pyrite-type PtSb₂ (space group Pa3̄)
functional: DFT (r2SCAN)
elastic constant C33: 245 GPa
elastic constant C44: 57.5 GPa
elastic constant C66: 57.5 GPa
experiment: C44 59 GPa (pyrite, single crystal, 298 K, ultrasonic pulse-echo)

perovskite KNiF₃ (space group Pm3̄m)
functional: DFT (r2SCAN)
elastic constant C33: 176 GPa
elastic constant C44: 39.2 GPa
elastic constant C66: 39.2 GPa

cubic SrCl₂
functional: vdW-DF-cx
elastic constant C33: 72.8 GPa
elastic constant C44: 9.8 GPa
elastic constant C66: 9.8 GPa
experiment: C44 9.45 GPa (fluorite, single crystal, 300 K, ultrasonic)

Ni3Sn4 (space group C2/m)
functional: PBE0
elastic constant C33: 187 GPa
elastic constant C44: 79.7 GPa
elastic constant C66: 48.8 GPa

chalcopyrite CuInTe₂
functional: r2SCAN+D4
elastic constant C33: 68.6 GPa
elastic constant C44: 30.2 GPa
elastic constant C66: 30.6 GPa

rutile-type MnF₂
functional: vdW-DF-cx
elastic constant C33: 154 GPa
elastic constant C44: 25.8 GPa
elastic constant C66: 65.4 GPa
experiment: C33 165.3 GPa (295 K, average of earlier room-temperature measurements), C44 30 GPa (rutile, single crystal, ultrasonic light diffraction), C66 74.42 GPa (single crystal, 200 K, ultrasonic velocity)

monoclinic NbSe₃ (space group P2₁/m)
functional: HSEsol
remark: perhaps far from converged in the k-mesh
elastic constant C33: 91.0 GPa
elastic constant C44: 36.6 GPa
elastic constant C66: 14.0 GPa

rutile-type NiF₂
functional: r2SCAN+D3
elastic constant C33: 226 GPa
elastic constant C44: 44.5 GPa
elastic constant C66: 106 GPa
experiment: C33 220.8 GPa (300 K, ultrasonic pulse superposition), C44 46.5 GPa (300 K, ultrasonic pulse superposition), C66 99.4 GPa (300 K, ultrasonic pulse superposition)

A15 V₃Si
functional: vdW-DF3-opt2
elastic constant C33: 239 GPa
elastic constant C44: 67.6 GPa
elastic constant C66: 67.6 GPa
experiment: C44 80.99 GPa (A15, single crystal, 298 K)

KTP-type RbTiO(PO₄)
functional: r2SCAN+D3
elastic constant C33: 177 GPa
elastic constant C44: 58.6 GPa
elastic constant C66: 48.6 GPa

GdVO4 (space group I41/amd)
functional: HSEsol
elastic constant C33: 337 GPa
elastic constant C44: 47.6 GPa
elastic constant C66: 14.8 GPa

galaxite (MnAl₂O₄)
functional: LAK
elastic constant C33: 279 GPa
elastic constant C44: 119 GPa
elastic constant C66: 119 GPa
experiment: C44 124.9 GPa (single crystal, Brillouin scattering)

wulfenite (PbMoO4) (space group I41/a)
functional: r2SCANh
elastic constant C33: 101 GPa
elastic constant C44: 27.3 GPa
elastic constant C66: 39.7 GPa
experiment: C33 91.7 GPa (experiment of Coquin 1971), C44 26.7 GPa (wulfenite, 298 K), C66 34.8 GPa (single crystal)

tetragonal Fe₂As (space group P4/nmm)
functional: revPBE+D3
elastic constant C33: 292 GPa
elastic constant C44: 20.4 GPa
elastic constant C66: 70.1 GPa

diopside (CaMgSi₂O₆)
functional: B3LYP
elastic constant C33: 272 GPa
elastic constant C44: 78.7 GPa
elastic constant C66: 63.7 GPa

c-In₂O₃
functional: r2SCAN+rVV10
elastic constant C33: 257 GPa
elastic constant C44: 65.7 GPa
elastic constant C66: 65.7 GPa

cubic K₂Zn(CN)₄ (space group Fd3̄m)
functional: DFT (r2SCAN)
elastic constant C33: 26.1 GPa

ilmenite-type MgSiO₃
functional: B3LYP
elastic constant C33: 363 GPa
elastic constant C44: 96.3 GPa
elastic constant C66: 152 GPa
experiment: C33 382 GPa (ilmenite, single crystal), C44 106 GPa (ilmenite, single crystal), C66 152 GPa (ilmenite, single crystal)

NaCaB5O6(OH)6·5H2O (space group P-1)
functional: r2SCAN0
elastic constant C33: 67.5 GPa
elastic constant C44: 18.8 GPa
elastic constant C66: 13.1 GPa

η-TiNi₃
functional: vdW-DF2
elastic constant C33: 290 GPa
elastic constant C44: 67.5 GPa
elastic constant C66: 82.7 GPa

rock-salt AgBr (space group Fm-3m)
functional: SCAN
elastic constant C33: 67.8 GPa
elastic constant C44: 8.4 GPa
elastic constant C66: 8.4 GPa
experiment: C44 7.2 GPa (bromyrite, single crystal, 299 K)

AlB2-type ZrB₂ (space group P6/mmm)
functional: r2SCAN0
elastic constant C33: 476 GPa
elastic constant C44: 279 GPa
elastic constant C66: 286 GPa
experiment: C33 436 GPa (hexagonal), C44 248 GPa (hexagonal), C66 255.4 GPa (single crystal, 300 K, rectangular parallelepiped resonance)

orthorhombic FeSe₂
functional: revPBE+D3
elastic constant C33: 259 GPa
elastic constant C44: 76.8 GPa
elastic constant C66: 132 GPa

α-BeH2 (space group Ibam)
functional: HSEsol
elastic constant C33: 97.4 GPa
elastic constant C44: 33.3 GPa
elastic constant C66: 26.3 GPa